NiFe (space group P2/m, #10) by EAM (force field) => volume 11.3 Å³/atom [experimental value: NiFe (P4/mmm): volume = 11.49 Å³/atom (diffraction)]